HSEsol predicts that Cs$_{2}$CaSe$_{2}$ (space group Ibam) has a calculated least direct gap of 3.48 eV, a density of 3.79 g/cm³ and an energy above competing phases of 54 meV/atom.

r2SCAN+rVV10 predicts that Rh$_{2}$Se$_{3}$ (space group Pbcn) has a shear modulus of 69 GPa and a Young's modulus of 177 GPa.

r2SCAN+rVV10 gives Ag$_{2}$TeO$_{2}$ (space group P2$_{1}$) a volume of 15.9 Å³ per atom.

r²SCAN gives Sr$_{2}$MoO$_{5}$ (space group C2/m) a calculated least direct gap of 2.30 eV.

r2SCAN0 gives Ca$_{3}$La$_{3}$(BO$_{3}$)$_{5}$ (space group P6$_{3}$mc) a formation energy of -3.33 eV per atom.

r²SCAN predicts that K$_{2}$Co$_{2}$O$_{3}$ (space group C2/m) has a bulk modulus of 51 GPa.

r²SCAN predicts that NaSbF$_{6}$ (space group P2$_{1}$/c) has a formation energy of -2.73 eV per atom. Experiment gives NaSbF6 (Fm-3m) a formation enthalpy of -2060 kJ/mol (298 K).

r²SCAN gives Cs5KAsI3 (space group P4/nmm) a density of 4.24 g/cm³, an energy above competing phases of 27 meV/atom and a cohesive energy of 2.31 eV/atom.

r²SCAN predicts that Zr$_{4}$CN$_{3}$ (space group Pm$\bar{3}$m) has a density of 7.07 g/cm³, a cohesive energy of 7.33 eV/atom and a states at Fermi level of 0.292 per eV per atom.

r²SCAN predicts that Sn$_{2}$B$_{2}$O$_{7}$ (space group C2/m) has a shear modulus of 116 GPa and a Young's modulus of 296 GPa.

spin-polarised G₀W₀@HSE06 (with r2SCAN+U's spin-orbit coupling added) gives CuCd$_{3}$O$_{4}$ (space group P$\bar{4}$m2) (start: HSE06) a band gap by G0W0 from HSE06 with spin-orbit coupling of 1.25 eV, a splitting of the conduction edge between the spins by G0W0 from HSE06 with spin-orbit coupling of 0.00 eV and a margin from the conduction edge up to the lowest empty d level by G0W0 from HSE06 with spin-orbit coupling of 2.57 eV.

r2SCAN+U gives CuO (space group R$\bar{3}$c) a lead of the best altermagnetic order over the best other of -3.2 meV per magnetic atom.

r²SCAN predicts that YNiHfN$_{3}$ (space group Pnma) has a volume of 11.4 Å³ per atom.

r²SCAN predicts that NiAlSb(111) (space group F$\bar{4}$3m) (NSP calculation) has a surface energy of 0.87 J/m².

GGA-PBEsol predicts that L12 Ni3Pd (space group Pm-3m) has a volume of 11.5 Å³ per atom.

r²SCAN gives YBi$_{2}$SbO$_{7}$ (space group Amm2) (NSP calculation) a formation energy of -2.00 eV per atom.

r²SCAN predicts that 6H-SiC (space group P63mc) has a volume of 10.3 Å³ per atom. When it is measured, the volume is 10.36 Å³/atom (6-layer polytype, diffraction).

B3LYP predicts that Tl$_{2}$WO$_{6}$ (space group P321) has a formation energy of -1.33 eV per atom.

the RPA on formation and cohesion (on r2SCAN's orbitals) gives MnB4 (space group Pnnm) (remark: from α-Mn) a formation energy by the RPA of -0.22 eV per atom.

r²SCAN gives Nb$_{2}$Cu$_{2}$B (space group P4/m) a net magnetic moment of 0.00 μB per atom.

r²SCAN predicts that ZrMn$_{2}$Fe$_{6}$(114) (space group I4$_{1}$/amd) has a surface energy of 2.12 J/m².

r²SCAN gives SrYGaTe$_{4}$ (space group Pnma) a calculated least direct gap of 1.46 eV.

r²SCAN gives BaCuNbS$_{4}$ (space group I$\bar{4}$) a density of 4.09 g/cm³, an energy above competing phases of -3 meV/atom and a cohesive energy of 4.83 eV/atom.

r²SCAN gives Ga$_{2}$SiN$_{3}$ (space group P31m) a net magnetic moment of 0.00 μB per atom.

r2SCAN+rVV10 predicts that Pt2CrO7 (space group P21/c) has a calculated band gap of 0.00 eV.

r²SCAN gives NbFe6Ga3Al2 (space group P2/m) a bulk modulus of 133 GPa.

r²SCAN predicts that ε-FeSi(111) has a surface energy of 2.20 J/m².

r²SCAN gives CaSiO$_{3}$(02$\bar{2}$1) (space group R$\bar{3}$) (remark: perhaps lowered by a distortion) a surface energy of 1.05 J/m².

r²SCAN predicts that Ni$_{2}$TeO$_{6}$ (space group P312) has a bulk modulus of 55 GPa.

r²SCAN predicts that SrScZrN$_{3}$ (space group P2$_{1}$/m) has a density of 5.49 g/cm³, an energy above competing phases of 26 meV/atom and a cohesive energy of 6.06 eV/atom.

r2SCAN+U predicts that the (10-11) surface of MnPdF4 (space group R-3) has a surface energy of 0.69 J/m².

r2SCAN+U gives CoPdTiO$_{6}$ (space group P312) a volume of 9.8 Å³ per atom.